At the r2SCAN level, B-tantalum(V) oxide (-1.5% axial strain in the [100] direction) shows a cell volume per atom of 11.9 Å3/atom. In experiments on unstrained Ta2O5 (Pmmm), the volume is 12.73 Å³/atom (diffraction).